Compound	Symmetry	System	Method	Result	experimental value
AlAs	-	-3% (001) biaxial strain, out-of-plane dimension fixed	PBE	softest optical mode frequency at q = 0 (negative if unstable) 369.0 1/cm; relative permittivity ε$_r$ (electronic contribution, averaged over directions) 9.208	unstrained AlAs (sphalerite, F-43m): electronic permittivity 8.16 (extrapolated to high frequency)
TaAs	#109	biaxial ε$_∥$ = +1.6%, (001) plane	PET-OMat-S (machine-learned potential)	softest optical mode frequency at q = 0 (negative if unstable) 120.5 1/cm	-
Mg6Se5Te	P3m1	-	PBE	softest optical mode frequency at q = 0 (negative if unstable) 27.86 1/cm; relative permittivity ε$_r$ (electronic contribution, averaged over directions) 4.851; n$_∞$ (orientational average) 2.203	-
hcp Fe	-	-	r2SCAN+rVV10	softest optical mode frequency at q = 0 (negative if unstable) 245.3 1/cm	-
PtS$_2$	#164	-1.6% uniaxial strain parallel to [1-100]	LDA	softest optical mode frequency at q = 0 (negative if unstable) 295.5 1/cm	-
WSTe	-	sheet, biaxially strained in plane by +0.5%	PBE	softest optical mode frequency at q = 0 (negative if unstable) 149.1 1/cm	-
rhombohedral perovskite AlLaO$_3$	-	biaxial ε$_∥$ = +3%, (11-20) plane	LDA	softest optical mode frequency at q = 0 (negative if unstable) -60.97 1/cm; relative permittivity ε$_r$ (electronic contribution, averaged over directions) 4.728; n$_∞$ (orientational average) 2.174	unstrained AlLaO3 (R-3c): refractive index 2 (single crystal, at 611 nm); unstrained AlLaO3 (perovskite, R-3c): electronic permittivity 4.51 (single crystal, FTIR reflectivity with factorized TO-LO fit)
calcium chromium molybdenum oxide CaCrMoO6	P312, No. 149	-	MACE-MPA-0 (machine-learned potential)	softest optical mode frequency at q = 0 (negative if unstable) -105.0 1/cm	-
lonsdaleite (C)	#194	biaxial ε$_∥$ = +1%, (0001) plane	MACE-MPA-0 (machine-learned potential)	softest optical mode frequency at q = 0 (negative if unstable) 564.2 1/cm	-
CGeSi$_{14}$	#111	-	PET-OMAD-S (machine-learned potential)	softest optical mode frequency at q = 0 (negative if unstable) 96.23 1/cm	-
Al3P2As	Pmm2	+3.6% shear strain between [001] and [100]	GFN1-xTB (tight binding)	softest optical mode frequency at q = 0 (negative if unstable) 63.09 1/cm	-
SnLi$_2$N$_2$	#164	[0001], [1-100] shear strain component = +1.12%	PBEsol	softest optical mode frequency at q = 0 (negative if unstable) 250.4 1/cm	-
SnTiS$_2$Se$_2$	#156	-	MACE-MPA-0+D3(BJ) (machine-learned potential)	softest optical mode frequency at q = 0 (negative if unstable) 19.94 1/cm	-
Zn2NCl	P3m1	-	LDA	softest optical mode frequency at q = 0 (negative if unstable) 70.67 1/cm	-
CrAl3	Pm-3m	on the lattice of CrIr3	PBE	softest optical mode frequency at q = 0 (negative if unstable) 250.6 1/cm	-
MoW$_4$N$_5$	#8	-	PET-MAD-S 1.6 (machine-learned potential)	softest optical mode frequency at q = 0 (negative if unstable) 104.7 1/cm	-
PdCdO$_2$	#123	-	MACE-MPA-0 (machine-learned potential)	softest optical mode frequency at q = 0 (negative if unstable) -166.6 1/cm	-
Mg$_2$CdN$_2$	#164	-	PET-OMat-S (machine-learned potential)	softest optical mode frequency at q = 0 (negative if unstable) 101.5 1/cm	-
TiZr$_4$O$_{10}$	#71	-	rigid-ion Morse (force field)	softest optical mode frequency at q = 0 (negative if unstable) -94.72 1/cm	-
SnSi$_3$Ge$_4$	#115	-	PBE	softest optical mode frequency at q = 0 (negative if unstable) 54.99 1/cm	-
Ga$_2$CO	#187	-	MACE-MPA-0 (machine-learned potential)	softest optical mode frequency at q = 0 (negative if unstable) -254.5 1/cm	-
TiP-type ZrAs	#194	-	PBEsol	softest optical mode frequency at q = 0 (negative if unstable) 95.51 1/cm	-
Ni$_8$Nb$_2$TaTi	#160	-	PET-OMat-S (machine-learned potential)	softest optical mode frequency at q = 0 (negative if unstable) 54.08 1/cm	-
Pb$_2$SSe	#10	biaxial ε$_∥$ = +1%, (010) plane	PET-MAD-S 1.6 (machine-learned potential)	softest optical mode frequency at q = 0 (negative if unstable) -31.04 1/cm	-
NiCo$_2$Ta	#25	-	PET-OMat-S (machine-learned potential)	softest optical mode frequency at q = 0 (negative if unstable) 105.4 1/cm	-
quartz (SiO$_2$)	#152	biaxial ε$_∥$ = -3%, (0001) plane	PBEsol	softest optical mode frequency at q = 0 (negative if unstable) 130.8 1/cm; relative permittivity ε$_r$ (electronic contribution, averaged over directions) 2.562; n$_∞$ (orientational average) 1.601; birefringence (n$_e$ − n$_o$) 0.022	unstrained SiO2 (quartz, P3121): refractive index 1.553 (at 589.3 nm, 293 K), size of the birefringence 0.00906 (single crystal, at 632.8 nm); unstrained SiO2 (α-quartz, P3121): electronic permittivity 2.4
NbScBa$_2$Se$_6$	#225	-	MACE-MPA-0 (machine-learned potential)	softest optical mode frequency at q = 0 (negative if unstable) -63.24 1/cm	-
Zn$_4$MgO$_5$	#160	-	rigid-ion Morse (force field)	softest optical mode frequency at q = 0 (negative if unstable) 54.66 1/cm	-
Al$_3$Ga$_3$P$_5$As	#156	-	GFN1-xTB (tight binding)	softest optical mode frequency at q = 0 (negative if unstable) 41.93 1/cm	-
GaInSSe	#156	biaxial ε$_∥$ = +3.6%, (0001) plane	r2SCAN+D4	softest optical mode frequency at q = 0 (negative if unstable) 20.16 1/cm	-
ZnMgSe$_2$	#123	-	PET-OMAD-S (machine-learned potential)	softest optical mode frequency at q = 0 (negative if unstable) 24.00 1/cm	-
GeSiC$_2$	#187	uniaxial [0001] strain of +1%, laterally clamped	PBEsol+D3(BJ)-ATM	softest optical mode frequency at q = 0 (negative if unstable) 51.18 1/cm; relative permittivity ε$_r$ (electronic contribution, averaged over directions) 9.727; n$_∞$ (orientational average) 3.119	-